Calculated properties

According to PET-OMat-S (machine-learned potential), ordered Na0.5Li0.5BiTe2 [I-4m2] (superlattice with 1/1 periodicity) has a max. Γ phonon freq. (computed cell) of 160.6 cm^-1.
According to revTPSS, ordered Hf1.5Zr1.5O [P321] (superlattice with 1/1 periodicity) has a calculated energy band gap of 0.00 eV.
According to r2SCAN, Sn5PbLa2 [Pmmm] (remark: doubtful) has a mean density of states in a window of roughly ±0.4 eV centred on EF of 0.518 states/eV per atom.
According to MS2, V4C2AsP [P-3m1] (2 + 2 superlattice) has a mean density of states in a window of roughly ±0.4 eV centred on EF of 0.495 states/eV per atom.
At the PBE+D3 level, a sheet of InGaSe2 (remark: doubtful) shows an ionisation energy of 5.83 eV.
According to PBEsol, FeSeS [P2/m] (1 + 1 superlattice) has a density ρ of 6.347 g cm⁻³, a mean nearest-neighbour distance of 2.255 Å, a unit-cell edge length a of 4.580 Å, a b-axis length of 3.452 Å, a c-axis lattice parameter of 5.530 Å and an interaxial angle β in the conventional cell of 92.54 deg.
At the r2SCAN level, In2ScYN4 [Cm] shows an average distance d_avg from In to the 6 nearest atoms of 2.350 Å.
According to HSEsol, HgZnSeS [P3m1] has a calculated energy band gap of 1.13 eV.
According to revPBE+D3(BJ), ordered In0.5Ga0.5P0.5Sb0.25As0.25 [Pmm2] (superlattice with 1/1 periodicity) (remark: doubtful: it includes the strain energy of another functional's geometry) has an enthalpy of formation of -0.12 eV/atom.
At the PBEsol level, Au3Pd3Ir4 [Pmmn] (superlattice with 2/2 periodicity) shows a cell volume per atom of 15.0 A^3/atom.
When CaBr2 (Pnnm) is measured, the volume is 32.74 Å³/atom (diffraction). According to SCAN, CaBr2 [Fm-3m] has a cell volume per atom of 30.0 A^3/atom.
According to LDA, NiCoSi2 [Pmm2] has a mean density of states in a window of roughly ±0.4 eV centred on EF of 0.433 states/eV per atom and a largest local spin magnetic moment μ_spin of 0.000 μ_B.